crystal  space group  case  lab value  theory  result
Anh-B (Mg14Si5O24)  -  +2% (001) biaxial strain, out-of-plane dimension fixed  -  DFT-HSE06  calculated smallest direct gap 6.378 eV; energy relative to the unstrained cell 9.080 meV/atom; mean in-plane stress, positive in tension 7.129 GPa
YNiGe  P6_3/mmc  -  -  AM05  density of states within about 0.2 eV of the Fermi level 0.815 states/eV per atom
In4NSb3  R3m  -  -  DFT-r2SCAN  density 5.793 g/cm³; mean distance to the nearest neighbour 2.587 Å; lattice constant a 4.376 Å; lattice constant c 43.48 Å; mean distance from the N site to its 4 nearest neighbours 2.460 Å
CdO  F-43m  -  CdO (Fm-3m): volume = 12.94 Å³/atom (diffraction)  DFT-PBEsol  volume 16.3 Å³/atom